First-principles data

| Compound | Space group | System | Method | Remark | Result | expt. |
|---|---|---|---|---|---|---|
| NbMo2(001) surface | I4/mmm, No. 139 | slab thickness = 14.3 Å | r²SCAN | - | E_surf 3.94 J/m^2 | - |
| Ba2ScAsO6 | Fm-3m, No. 225 | phosphorus-on-arsenic substitution (P_As), substituted fraction x = 1/4 | DD-r²SCANH | - | calculated largest energy gap near the Fermi level 5.306 eV; calculated E_gap (HOMO-LUMO) 5.306 eV | - |
| ordered In0.4Ga0.6P0.4As0.6 | Cm, No. 8 | - | WC | - | calculated E_gap (HOMO-LUMO) 0.053 eV | - |
| CdGeTeO6(11-20) surface | P312, No. 149 | slab thickness = 7.6 Å | PBEsol | - | E_surf 1.36 J/m^2 | - |
| B19 WIr | Pmma | (110) surface, 10.5 Å film | LDA | - | density of states within about 0.2 eV of the Fermi energy 0.831 states/eV per atom | - |
| Nb2Pt9Au | P4/mmm, No. 123 | tantalum-on-niobium substitution (Ta_Nb), substituted fraction x = 1/8 | r²SCAN+SOC | - | density of states within about 0.4 eV of the Fermi energy 0.470 states/eV per atom | - |
| ordered W0.5Mo0.5S1.75Te0.25 | Pm, No. 6 | bromine-on-tellurium substitution (Br_Te), substituted fraction x = 1/4 | rVV10 | - | substitution energy E_sub 0.17 eV | - |
| tetragonal WO3 | P4/ncc | - | MACE-MPA-0 (machine-learned potential) | - | average volume per atom 14.4 Å³ per atom | volume 13.74 Å³/atom (diffraction) |
| V13Cr3 | Amm2, No. 38 | neutral vanadium vacancy (Vac_V) (site 5 of 7), 32-atom cell, Cr-rich growth conditions | PET-OMat-S (machine-learned potential) | - | defect formation enthalpy ΔHf 2.79 eV | - |
| Ag2SnSe3 | Cm, No. 8 | - | PBE0-1/3 | - | calculated largest energy gap near the Fermi level 2.083 eV; calculated E_gap (HOMO-LUMO) 2.083 eV | Ag2SnSe3 (phase not stated): band gap 0.81 eV (293 K, photoelectric measurements) |
| TaCrB4 | P6/mmm, No. 191 | titanium-on-chromium substitution (Ti_Cr), substituted fraction x = 1/4 | PBEsol | - | cell length a 3.048 Å; unit-cell edge length c 6.253 Å; average nearest-neighbor distance at the 12-coordinate dopant site 2.306 Å; ΔV_atom/V_atom 1.347 % | - |
| PtNi6Sn | P-6m2, No. 187 | neutral nickel vacancy (V_Ni) (site 1 of 2), 24-atom host supercell | r²SCAN | - | average outward movement of the atoms coordinating the defect site -0.019 Å; maximum atomic displacement in the host lattice 0.159 Å | - |
| Li3CeSb2 | P-3m1, No. 164 | cadmium-on-lithium substitution (Cd_Li) (7-fold site), substituted fraction x = 1/27 | r²SCAN+SOC | doubtful: the moment doesn't fit the electron count, so bands are partly filled on this k-mesh | M_tot per cell 8.947 Bohr magnetons; highest spin magnetic moment among all atomic sites 0.995 Bohr magnetons; magnitude of the largest atomic orbital magnetic moment 0.207 Bohr magnetons | - |
| RuIrPd | P3m1, No. 156 | - | rev-vdW-DF2 | - | density of states within about 0.2 eV of the Fermi energy 1.081 states/eV per atom | - |
| PdS (palladium sulfide) | P6_3/mmc, No. 194 | (11-20) surface, slab thickness = 10.8 Å | BLYP | - | density of states within about 0.2 eV of the Fermi energy 0.523 states/eV per atom | - |
| Sc6N5 | C2/m, No. 12 | neutral nitrogen vacancy (V_N) (site 3 of 3), 33-atom host supercell | PBEsol | - | density of states within about 0.4 eV of the Fermi energy 0.303 states/eV per atom | - |